Computed values

Crystal, Symmetry, System, Method, Result, lab value
orthorhombic Ga4In20PdRh11Te4 (121) surface, "Amm2, orthorhombic", -, DFT (r2SCAN), surface energy 0.95 J/m², -
scheelite-type LuO4V, -, "ion: O, by: vacancy, directions: 3", "r2SCAN (on a learned potential's structures, which DFT didn't relax again where its forces were small, with any size correction from that potential's own relaxations)", migration barrier for O by vacancies in all three directions 1.08 eV, -
monoclinic C10Hf5Nb3Sc2 (201) surface, "C2/m, monoclinic", -, DFT (r2SCAN), surface energy 2.21 J/m², -
rhombohedral Al15As15S16Si2Zn16, "R3m, rhombohedral", -, r2SCANh, density 3.85 g/cm³, -
Pd2GaAlOs4As4Te6, P-1, -, hybrid DFT (HSE06), calculated least direct gap 0.97 eV, -
BeThN2, Pnma, -, a fit to the RPA's screening (on r2SCAN's bands), inverse range of the screening 1.41 Å⁻¹, -
hexagonal O9RhV3, "P6_3/mmc, hexagonal", -, DFT (r2SCAN), calculated least direct gap 1.61 eV, -
HfSi2O6, C2/c, -, DFT (r2SCAN), hole self-trapping energy 0.83 eV; depth of the self-trapped hole's level 2.36 eV; depth of the level of a hole self-trapped on O 2.36 eV, -
Hf2La2O7 pyrochlore, -, -, "an estimate of Ce³⁺'s light (r2SCAN+U ΔSCF and a learned potential's force constants, scaled to measurement)", estimated energy of Ce³⁺'s 5d-4f emission 3.27 eV, -
CuMg4O5, I4/mmm, -, DFT (r2SCAN), density 4.30 g/cm³; energy above competing phases 38 meV/atom; cohesive energy 4.99 eV/atom; states at Fermi level 0.09 per eV per atom, -
triclinic BiKO5S (010) surface, "P-1, triclinic", -, DFT (r2SCAN), surface energy 0.27 J/m², -
orthorhombic GeNiTa, "Pnma, orthorhombic", -, DFT (r2SCAN), density 12.37 g/cm³; energy above competing phases -77 meV/atom; cohesive energy 5.95 eV/atom; states at Fermi level 0.45 per eV per atom, -
hexagonal CaCu4Pt (11-21) surface, "P-6m2, hexagonal", -, DFT (r2SCAN), surface energy 1.39 J/m², -
NiNb2O6, P42/mnm, -, DFT (r2SCAN), volume 11.3 Å³ per atom, NiNb2O6 (Pbcn): volume = 11.16 Å³/atom (diffraction)
hexagonal Ir3LaNi2, "P6/mmm, hexagonal", -, DFT (PBEsol), net moment 0.00 μB per atom, -
cubic Cu4GaSc, "F-43m, cubic", -, DFT-LDA, density 7.92 g/cm³; states at Fermi level 0.06 per eV per atom, -